{"formula": "K3TeO3F3", "sg": "R3", "case": "+3% biaxial strain in the (0001) plane", "xc": "mTASK", "calculated band gap [eV]": 5.0}
{"formula": "Ge3Si3C2", "sg": "Pmm2", "xc": "TASK", "absorption edge at α = 10 μm⁻¹ [eV]": 2.722, "reflectance (589 nm) [%]": 31.16, "index of refraction n for 589 nm light": 3.512, "k at 589 nm": 0.222, "index of refraction n for 193 nm light": 2.007, "k at 193 nm": 3.367}
{"formula": "KBrF2", "sg": "R-3m", "xc": "SCAN", "formation enthalpy [eV atom⁻¹]": -1.9}
{"formula": "monoclinic In₄AlAs₅", "sg": "Cm", "xc": "r²SCAN", "V/N [Å^3/atom]": 27}
{"formula": "trigonal Zr₃CrIn₂C₂", "sg": "P3m1", "xc": "SevenNet-l3i5 (machine-learned potential)", "lowest ω_opt(Γ) (< 0 if imaginary) [cm^-1]": 47.12}
{"formula": "rhombohedral KIrF₆", "sg": "R3̄m", "xc": "LDA", "largest local spin magnetic moment μ_spin [μB]": 0.855}
{"formula": "tetragonal Sc₂VAsO₈", "sg": "I4̄", "case": "-1% uniaxial strain along [001]", "xc": "r²SCAN", "average electron effective mass [m₀]": 3.52}
{"formula": "rhombohedral BaMoH₆", "sg": "R3̄m", "xc": "LDA", "remark": "doubtful: it includes the strain energy of another functional's geometry", "formation enthalpy [eV atom⁻¹]": 0.1}
{"formula": "monoclinic Tl₃CdBi", "sg": "P2₁/m", "xc": "GGA-PBEsol", "bulk modulus B0 [GPa]": 38}
{"formula": "orthorhombic CaInNO", "sg": "Pca2₁", "xc": "GGA-PBEsol", "V/N [Å^3/atom]": 17}
{"formula": "orthorhombic Ag₃Sn₅", "sg": "Pmmm", "xc": "r²SCAN", "remark": "doubtful", "electronic DOS in a window of about ±0.2 eV centered on the Fermi energy [states/eV per atom]": 0.314}
{"formula": "NbAs2", "sg": "C2/m", "case": "+2.4% biaxial strain in the (001) plane", "xc": "r²SCAN", "V/N [Å^3/atom]": 19, "expt.": "unstrained NbAs2 (C2/m): volume 18.01 Å³/atom (295 K, diffraction)"}
{"formula": "tetragonal FeRh₂Al₄", "sg": "I4/mmm", "xc": "MACE-MPA-0 (machine-learned potential)", "Hill shear modulus [GPa]": 88.04, "Hill-averaged Young's modulus [GPa]": 222.0, "C11 [GPa]": 250.5, "C12 [GPa]": 118.1, "C13 [GPa]": 96.39, "C33 [GPa]": 270.4}
{"formula": "monoclinic TiVN₂", "sg": "C2/m", "case": "-0.75% uniaxial strain along [001]", "xc": "GGA-PBEsol", "V/N [Å^3/atom]": 9}
{"formula": "rhombohedral BiInF₆", "sg": "R3̄", "xc": "r²SCAN", "length of lattice vector a [angstrom]": 5.416, "length of lattice vector c [angstrom]": 15.56, "theoretical density [g/cm^3]": 5.517, "⟨dNN⟩ [angstrom]": 2.109}
{"formula": "orthorhombic Mg₄La₄BiP₃O₂", "sg": "Amm2", "xc": "r2SCAN+D3(BJ)-ATM", "formation enthalpy [eV atom⁻¹]": -1.6}